Computed values

PtS2, Al substituting for Pt in a sheet, 14.3% Al; GGA-PBE (remark: doubtful); total magnetic moment per cell 0.000 μ_B; maximum atom-resolved spin moment 0.000 μ_B
Sr (Im-3m), (001) surface, 16.3 Å film; GGA-PBEsol (remark: doubtful); density of states within about 0.2 eV of the Fermi energy 1.414 states/eV per atom
fluorite-type CoSi2(110), 9.4 Å thick film; revPBE; density of states within about 0.2 eV of the Fermi energy 0.556 states/eV per atom
NbMnN (I41md, no. 109); PET-OMat-S (machine-learned potential) (remark: doubtful: it relaxed to a cell whose proportions differ from the given one's by over 8%); bulk modulus B0 121 GPa
Sb2SeTe2(010) (Cm, no. 8), 8.4 Å thick film; HSE; E_vac − E_CBM 3.9 eV
In3AlSb4 (Cm, no. 8); DFT-LDA; calculated bandgap 0.0 eV
InSc5N5Sb (P3m1), Mg substituting for Sc (site 5 of 5), 1 in 15; GGA-PBEsol; unit cell dimension a 3.506 Å; c lattice constant 18.33 Å; mean dopant-site bond length (CN = 4) 2.108 Å; ΔV_atom/V_atom 0.116 %
FeAlF5(100) (Immm, no. 71), 3.6 Å thick film; GGA-PBEsol; magnetization M 0.6 μB/atom
NiO (I4/mmm, no. 139), antimony atom occupying a nickel lattice site (SbNi), site fraction 1/16; rev-vdW-DF2 (remark: not the ground state); unit cell dimension a 2.996 Å; c lattice constant 4.237 Å; mean dopant-site bond length (CN = 6) 2.073 Å; ΔV_atom/V_atom 5.792 %
LaIrSi3 (I4mm, no. 107), neutral iridium antisite on the silicon site (IrSi) (5-fold site), 25-atom supercell; GGA-PBEsol; density of states within about 0.4 eV of the Fermi energy 0.347 states/eV per atom
HfTiNi2Sn2 (Pmn21), Bi substituting for Sn (next to 4 Hf, 4 Ni and 2 Ti), 1 in 8; GGA-PBE; unit cell dimension a 4.282 Å; cell parameter along the b axis 8.549 Å; c lattice constant 6.071 Å; mean dopant-site bond length (CN = 10) 2.907 Å; ΔV_atom/V_atom 0.793 %
Pt2Si3 (P63/mmc, no. 194), neutral platinum monovacancy (VPt), silicon-rich, 30 atoms/cell; r2SCAN+rVV10 (remark: doubtful: it includes the strain energy of another functional's geometry); defect formation enthalpy ΔHf 1.3 eV
VAsO5 (P-1, no. 2), 2D sheet, 1L nanosheet; PBE+D3(BJ); cleavage energy 0.2 J/m²
TiSiO4 (C2, no. 5); GGA-PBE; volume 19 Å³/atom
Ge2STe (Cm), (010) surface, 8.1 Å film; GGA-PBE; ⟨dNN⟩ 2.526 Å; film thickness t from the outermost nuclear positions 6.376 Å; closest atom–atom distance 2.386 Å
Zn4Si3GeN8 (P1, no. 1); DFT-LDA (remark: doubtful); hole conductivity effective mass (directional harmonic mean) 1.329 m_0
Pb3Se2Te (Immm, no. 71); GGA-PBEsol; calculated bandgap 0.2 eV
HfO2(100) (P42/nmc, no. 137), 7.2 Å thick film; GGA-PBE; surface energy 1.0 J/m²
GeBi2Se2Te2 (R3m, no. 160), neutral tellurium antisite on the selenium site (TeSe) (6-fold site), vs. pure elements, 28 atoms/cell; PET-OMat-S (machine-learned potential) (remark: doubtful: it includes the strain energy of another functional's geometry); defect formation enthalpy ΔHf 0.5 eV
Mn3PdTe4 (C2/m); GGA-PBE; density of states within about 0.4 eV of the Fermi energy 0.504 states/eV per atom; DOS spin polarization near EF 12.42 %; maximum atom-resolved spin moment 3.874 μ_B
Ag (Fm-3m, no. 225); DFT-LDA; volume 16 Å³/atom [measured: volume 17.06 Å³/atom (diffraction)]
Al2Se3 (R3), P substituting for Se (site 2 of 4), 1 in 24; r²SCAN; unit cell dimension a 6.675 Å; c lattice constant 19.28 Å; mean dopant-site bond length (CN = 4) 2.407 Å; ΔV_atom/V_atom -0.833 %
Sr2TiSnO6 (I4/m, no. 87); SevenNet-0+D3(BJ) (machine-learned potential); volume 13 Å³/atom
NbSi2C3 (P3m1), P substituting for C (next to 1 Nb and 3 Si), 1 in 12; rSCAN (remark: doubtful: it includes the strain energy of another functional's geometry); ΔE_sub -0.1 eV